Calculated properties

AlF3 in P4/nmm
functional: HSE06
calculated energy band gap: 10.0 eV
measured: AlF3 (R-3c): band gap 11.0 eV (approximate value)

ZrTiAs<sub>2</sub>(20-23) surface in #186
functional: r²SCAN
surface energy per unit area: 1.4 J m-2

Lu<sub>3</sub>Pd<sub>4</sub> in #148
functional: anisotropic Eliashberg theory in r²SCAN
Tc within anisotropic Migdal-Eliashberg theory at the r2SCAN level: 0.0 K

Ti<sub>2</sub>PtN in #63
functional: r²SCAN
resistivity ρ at 300 K: 30 μΩ·cm

In<sub>2</sub>SbSe in #123
functional: r²SCAN+rVV10, from the Fermi surface
average unscreened plasma frequency: 5.85 eV

Tb<sub>5</sub>Ni<sub>2</sub>Sb in #140
functional: r²SCAN+rVV10, with independent particles
imaginary refractive index k of the film at 248 nm: 2.11
248 nm refractive index (RI) of the film: 1.77

MgHg<sub>4</sub>Se<sub>5</sub> in #119
functional: r²SCAN+rVV10
net spin moment: 0.0 μ_B/atom

ScZr<sub>5</sub>N<sub>4</sub> in #12
functional: linear response in r²SCAN
λ<sub>ep</sub>: 0.50

MoTcB in #63
functional: r²SCAN
transport spin polarization (negative if minority spins dominate): 0.00 %
min. plasma freq. over all directions: 4.89 eV
free-carrier plasma frequency along the direction where it is highest: 6.94 eV
ρλ product: 7.1 10⁻¹⁶ Ω m²
product of bulk resistivity and mean free path along the most favourable axis: 5.7 10⁻¹⁶ Ω m²
ρλ figure of merit along the least favorable axis: 11.6 10⁻¹⁶ Ω m²

Sc<sub>3</sub>Co<sub>4</sub>P<sub>4</sub> in #71
functional: PBEsol
net spin moment: 0.0 μ_B/atom

NaMnCl4 in P2/c, (11-1) surface
functional: r²SCAN+rVV10
IP: 7.4 eV

SnSi<sub>2</sub>O<sub>6</sub> in #15
functional: r²SCAN
lattice contribution to the thermal conductivity along a at 300 K (Boltzmann transport, r2SCAN functional): 10.98 W m⁻¹ K⁻¹
κ<sub>L</sub> along b at 300 K (r2SCAN, phonon BTE): 12.11 W m⁻¹ K⁻¹
c-axis κ<sub>lat</sub> at 300 K from first-principles Boltzmann transport (r²SCAN): 16.28 W m⁻¹ K⁻¹
Λ<sub>50</sub> at 300 K (phonon BTE, r2SCAN): 77.2 nm
κ<sub>L</sub> (avg., isotopically pure, 300 K, r2SCAN-BTE): 12.94 W m⁻¹ K⁻¹
four-phonon contribution to the total scattering rate of heat-carrying phonons at 300 K (BTE, r2SCAN): 8.8 %

SnGeO<sub>4</sub> in #65
functional: r²SCAN+rVV10
splitting between the lowest and next conduction bands at the conduction band minimum: 4.63 eV
minimum splitting between the top two valence bands near the VBM: 0.63 eV
hole effective mass in the lightest direction: 1.33 mₑ
largest principal effective mass of holes: 1.81 mₑ
depth of the highest opposite-spin valence state below the valence band maximum: 0.00 eV
energy separation between the highest and second-highest valence bands at the VBM k-point: 0.79 eV

MgTa<sub>2</sub>O<sub>6</sub> in #62
functional: HSEsol
calculated smallest valence-to-conduction band separation at the same k-point: 5.29 eV
ρ: 7.95 g/cm^3
energy above the lowest-energy combination of other phases: 62 meV/atom
measured: MgTa2O6 (P42/mnm): optical gap 4.28 eV (at an unstated temperature, from the absorption edge in transmission, on a single crystal)

MgInAlTe<sub>4</sub> in #82
functional: at 0 K, r²SCAN
largest linear electro-optic coefficient at constant strain: 5.53 pm/V
maximum clamped EO figure of merit n³r/ε<sub>r</sub> (ε<sub>r</sub> in the field direction): 10.44 pm/V
clamped n³r along the optimal direction: 100.0 pm/V

NdZnGa<sub>3</sub>(112) surface in #119
functional: r²SCAN
surface energy per unit area: 0.8 J m-2